DFT results

MgZnAl2 [Cmcm], wavelength: 532, thickness: 10
functional: DFT-PBEsol
plasma energy (minimum over polarisation directions): 6.01 eV
532 nm reflectivity: 82 %
negative of the ratio of the real to the imaginary part of the permittivity at 532 nm: 1.23
color coordinate L*: 92
redness (a*): -1
colour coordinate b*: -2

PbI2 [Pnma]
functional: r2SCAN+rVV10
cell volume per atom: 39 Å³/atom
lab value: PbI2 (R-3m): volume 41.84 Å³/atom (diffraction)

K10Na9Cl19 [C2/m]
functional: r2SCAN+rVV10
cell volume per atom: 26 Å³/atom

ScAlCO [R-3m]
functional: r2SCAN+rVV10
calculated Kane energy E_P of the lowest direct interband transition: 0.07 eV

Y2PBr2 [R-3m]
functional: r2SCAN+rVV10
cell volume per atom: 27 Å³/atom

NbBeB [I4_1md]
functional: phonons alone in r2SCAN, at 300 K
electron MFP at 300 K from r²SCAN: 58.1 nm

HfZr2N4 [R-3m]
functional: r2SCAN+rVV10
lowest optical phonon frequency ω_opt(Γ): 69 cm⁻¹
top of the phonon spectrum at Γ with the LO–TO correction applied: 789 cm⁻¹
mean polar phonon frequency: 127 cm⁻¹

HfTe5 [Cmcm]
functional: r2SCAN+rVV10
width of the hyperbolic energy window: 0.00 eV
chroma C*: 9
color coordinate L*: 71
redness (a*): 4
colour coordinate b*: 9
solar absorptance α_s (flat surface): 53 %

Lu2Ir2Ga [Immm]
functional: r2SCAN+rVV10
signed spin polarisation of the current (majority +, minority −): 0.0 %
root mean square Fermi velocity: 5.29 10⁵ m/s
smallest unscreened plasma frequency for any polarisation direction: 2.97 eV
ρλ: 17.9 10⁻¹⁶ Ω m²
ρλ along the best axis: 10.5 10⁻¹⁶ Ω m²
ρλ figure of merit along the least favorable axis: 28.2 10⁻¹⁶ Ω m²

hexagonal LiZnSb [P6_3mc]
functional: DFT (r2SCAN)
mass per unit volume: 5.30 g/cm3
energy relative to competing phases: -45 meV/atom
cohesion energy: 2.31 eV atom⁻¹
lab value: density 5.222 g/cm³ (GaGeLi type)

KCrSe2 [R-3m]
functional: r2SCAN, averaged at 300 K
mean hole effective mass m_h*: 1.78 m0

Y2C2Se [C2/m]
functional: r2SCAN+rVV10
mass per unit volume: 5.25 g/cm3
energy relative to competing phases: -14 meV/atom
cohesion energy: 6.53 eV atom⁻¹
electronic density of states at the Fermi level N(E_F): 0.29 per eV per atom